Calculated properties

stannite-type Cu₂CdSnTe₄
functional: PBE
density: 5.779 g/cm³
mean distance to the nearest neighbour: 2.670 Å
lattice constant a: 6.321 Å
lattice constant c: 12.49 Å
mean distance from the Te site to its 4 nearest neighbours: 2.732 Å
observed: density = 6.127 g/cm³ (stannite, 300 K, X-ray), a = 6.2 Å

Fe3CoPt8 (space group P2/m)
functional: PET-OMat-S (machine-learned potential)
remark: not the ground state
energy of formation: -0.2 eV/atom

LiRuSc₂ (space group Fm3̄m, cubic)
functional: LDA
lowest optical phonon at the zone centre (negative if imaginary): 169.3 cm⁻¹

W₂Ti₂SeSTe₆ (space group Pm, monoclinic), biaxially strained by -0.75% in the (001) plane
functional: rev-vdW-DF2
lattice constant a: 6.065 Å
lattice constant b: 3.492 Å
lattice constant c: 13.94 Å
density: 7.540 g/cm³
mean distance to the nearest neighbour: 2.611 Å
shortest distance from Te to its first shell of neighbours: 2.729 Å

zinc-blende InSb (space group F-43m), +1.6% uniaxial strain along [111]
functional: RPBE
volume: 38 Å³/atom
observed: unstrained InSb (F-43m): volume = 33.85 Å³/atom (diffraction)

NbTaV₂O₈ (space group Pm, monoclinic), biaxially strained by +0.5% in the (001) plane
functional: PBE
longest distance from Ta to its first shell of neighbours: 2.150 Å
strain normal to the (001) plane: -0.587 %

Al₄NP₂As (space group R3m, rhombohedral)
functional: PET-OMat-S (machine-learned potential)
volume: 19 Å³/atom

aluminum antimonide (AlSb) (space group F4̄3m, cubic)
functional: PBEsol
volume: 29 Å³/atom
observed: volume = 28.86 Å³/atom (diffraction)

VTaAs₂Br₂, two-dimensional crystal, +1% equibiaxial in-plane strain
functional: PBEsol
mean distance to the nearest neighbour: 2.531 Å
height between the outermost atoms: 3.348 Å
shortest distance from V to its first shell of neighbours: 2.485 Å
longest distance from V to its first shell of neighbours: 2.600 Å

cubic sodium tungstate, uniaxial strain ε = -3% along [111]
functional: CHGNet 0.3.0 (machine-learned potential)
volume: 14 Å³/atom
observed: unstrained Na2WO4 (Fd-3m): volume = 13.59 Å³/atom (298 K, diffraction)

LaCo₅ (space group Cccm, orthorhombic), uniaxial strain ε = -3.6% along [010]
functional: PBEsol
density of states within about 0.4 eV of the Fermi level: 1.285 states/eV per atom
spin polarisation near the Fermi level: -64.47 %
largest spin moment on one atom: 1.521 μB
observed: unstrained LaCo5 (P6/mmm): ordered moment = 1.6 μB (for Co, 293 K, time-of-flight neutron powder diffraction)

MoSiO4 (space group Cmmm), on the lattice of MoGeO4
functional: PBE
mean distance to the nearest neighbour: 1.894 Å
mean distance from the Si site to its 6 nearest neighbours: 1.864 Å

pretulite (scandium phosphate), uniaxial ε_[110] = +1.5%, ε⊥ = 0
functional: PBEsol
energy relative to the unstrained cell: 1.127 meV/atom
uniaxial stress, positive in tension: 2.882 GPa

Pb4SnSe5 (space group I4/mmm)
functional: GFN1-xTB (tight binding)
elastic constant C44: 16.53 GPa
Poisson's ratio (Hill average): 0.294
longitudinal speed of sound in a polycrystal: 4.272 km/s
transverse speed of sound in a polycrystal: 2.308 km/s
elastic Debye temperature: 261.6 K

Mn₄InAlC₂ (space group P6̄m2, hexagonal)
functional: PET-OMat-S (machine-learned potential)
bulk modulus: 154 GPa

KNaLi₂Se₂ (space group P4mm, tetragonal), biaxially strained by -2% in the (001) plane
functional: PBE
volume: 23 Å³/atom